Simulation summary

Task: estimate the HSE06 result for CdAs2PbO6 (R3, No. 146) (remark: without LO-TO splitting).
Answer: highest zone-center phonon frequency 798 cm⁻¹

Q: What does PET-OMAD-S (machine-learned potential) give for ScIn2Al (P4/mmm, No. 123) (on the lattice of YIn2Al) (remark: without LO-TO splitting)?
A: The highest zone-center phonon frequency is 197 cm⁻¹.

Task: estimate the r2SCAN result for CdIn2GeSbAs3 (Cm, No. 8) (+1.5% uniaxial strain along [010], other dimensions held) (remark: doubtful: differences from other cells or methods may come from unequal k-meshes, smearings or other settings; without LO-TO splitting).
Answer: highest zone-center phonon frequency 245 cm⁻¹

Task: estimate the non-SCC DFTB (tight binding) result for SiO2 (P6_322, No. 182) (remark: without LO-TO splitting).
Answer: highest zone-center phonon frequency 1241 cm⁻¹
In experiments on SiO2 (rutile (stishovite), P42/mnm), the highest zone-centre phonon is 967 cm⁻¹ (Raman scattering).

Q: What does PBEsol give for SrHSCl (P6_3mc, No. 186) (remark: without LO-TO splitting)?
A: The highest zone-center phonon frequency is 2633 cm⁻¹.

Q: What does PBEsol give for delafossite AgInO2 (R-3m) (+2% uniaxial strain along [11-20], other dimensions held) (remark: without LO-TO splitting)?
A: The highest zone-center phonon frequency is 588 cm⁻¹.
Experiment gives unstrained AgInO2 (3-layer polytype, R-3m) a highest zone-centre phonon of 614 cm⁻¹ (powder, Raman).

Task: estimate the PBEsol result for CuNbO3 (C2/m) (+3% biaxial strain in the (100) plane, other dimensions held) (remark: without LO-TO splitting).
Answer: highest zone-center phonon frequency 857 cm⁻¹

Task: estimate the MACE-MPA-0 (machine-learned potential) result for In2Ga3N3Sb2 (R3m, No. 160) (remark: without LO-TO splitting).
Answer: highest zone-center phonon frequency 611 cm⁻¹

Task: estimate the HSE06 result for BaAgAl (P4/nmm) (remark: without LO-TO splitting).
Answer: highest zone-center phonon frequency 208 cm⁻¹

Q: What does PBEsol give for Au3Ag2 (C2/m) (+2.4% biaxial strain in the (001) plane, other dimensions held) (remark: without LO-TO splitting)?
A: The highest zone-center phonon frequency is 137 cm⁻¹.

Task: estimate the PET-OMat-S (machine-learned potential) result for Cd2Hg2ZnS5 (I-4m2, No. 119) (-1.5% biaxial strain in the (001) plane, other dimensions held) (remark: without LO-TO splitting).
Answer: highest zone-center phonon frequency 290 cm⁻¹

Q: What does MACE-MPA-0 (machine-learned potential) give for Ni2CuSb (Fm-3m) (remark: without LO-TO splitting)?
A: The highest zone-center phonon frequency is 175 cm⁻¹.

Task: estimate the PBEsol result for CaNbNO2 (P4mm, No. 99) (remark: without LO-TO splitting).
Answer: highest zone-center phonon frequency 836 cm⁻¹

Task: estimate the PET-MAD-S 1.6 (machine-learned potential) result for Be2CdSe2Te (Cmc21) (remark: without LO-TO splitting).
Answer: highest zone-center phonon frequency 509 cm⁻¹

Task: estimate the r2SCAN result for LT-TiPtGe (+3% biaxial strain in the (110) plane) (remark: without LO-TO splitting).
Answer: highest zone-center phonon frequency 242 cm⁻¹

Q: What does r2SCAN+rVV10 give for PbBrI (P2_1/m, No. 11) (+1% biaxial strain in the (100) plane) (remark: without LO-TO splitting)?
A: The highest zone-center phonon frequency is 120 cm⁻¹.

Q: What does PET-OMat-S+D3(BJ) (machine-learned potential) give for Sr4TeSe3 (R-3m, No. 166) (remark: without LO-TO splitting)?
A: The highest zone-center phonon frequency is 186 cm⁻¹.

Task: estimate the r2SCAN+D3(BJ) result for SrAgO2 (C2/m, No. 12) (-1.2% uniaxial strain along [001]) (remark: without LO-TO splitting).
Answer: highest zone-center phonon frequency 526 cm⁻¹

Task: estimate the MACE-MPA-0 (machine-learned potential) result for MoPtNi2 (Pmm2, No. 25) (remark: without LO-TO splitting).
Answer: highest zone-center phonon frequency 214 cm⁻¹

Task: estimate the LDA result for VRu2Si (Fm-3m, No. 225) (remark: not the ground state; without LO-TO splitting).
Answer: highest zone-center phonon frequency 309 cm⁻¹

Q: What does HSE12s give for SrLaPd2Sb2 (P-3m1, No. 164) (remark: without LO-TO splitting)?
A: The highest zone-center phonon frequency is 192 cm⁻¹.

Task: estimate the PET-OMAD-S (machine-learned potential) result for PbHfO3 (P21/m) (remark: without LO-TO splitting).
Answer: highest zone-center phonon frequency 654 cm⁻¹

Task: estimate the PBEsol result for Sn5S2Te3 (Cm, No. 8) (+2% biaxial strain in the (001) plane, other dimensions held) (remark: without LO-TO splitting).
Answer: highest zone-center phonon frequency 205 cm⁻¹

Task: estimate the PET-OMat-S (machine-learned potential) result for YZn3Ga4 (P4/mmm, No. 123) (remark: without LO-TO splitting).
Answer: highest zone-center phonon frequency 254 cm⁻¹

Task: estimate the r2SCAN result for ScGa2N3 (Imm2, No. 44) (remark: without LO-TO splitting).
Answer: highest zone-center phonon frequency 647 cm⁻¹

Task: estimate the PBEsol result for HfTi2AlC4 (Pmmm) (remark: doubtful: two programs disagree under PBEsol; without LO-TO splitting).
Answer: highest zone-center phonon frequency 663 cm⁻¹

Q: What does PBEsol give for W5TaAl2 (P-4m2, No. 115) (remark: without LO-TO splitting)?
A: The highest zone-center phonon frequency is 346 cm⁻¹.

Task: estimate the BEEF-vdW result for CuIn2AsSe2 (I-4m2) (-1.5% biaxial strain in the (001) plane) (remark: without LO-TO splitting).
Answer: highest zone-center phonon frequency 212 cm⁻¹

Task: estimate the r2SCAN result for IrRhPt10 (I4/mmm) (+3% biaxial strain in the (001) plane, other dimensions held) (remark: without LO-TO splitting).
Answer: highest zone-center phonon frequency 177 cm⁻¹

Task: estimate the LDA result for rutile PbO2 (+1% biaxial strain in the (110) plane) (remark: without LO-TO splitting).
Answer: highest zone-center phonon frequency 643 cm⁻¹
Experiment gives unstrained PbO2 (P42/mnm) a highest zone-centre phonon of 653 cm⁻¹ (Raman).

Q: What does LDA give for Rb2SeI6 (Fm-3m, No. 225) (remark: without LO-TO splitting)?
A: The highest zone-center phonon frequency is 195 cm⁻¹.

Task: estimate the rVV10 result for SnWSSe3 (P3m1) (remark: without LO-TO splitting).
Answer: highest zone-center phonon frequency 327 cm⁻¹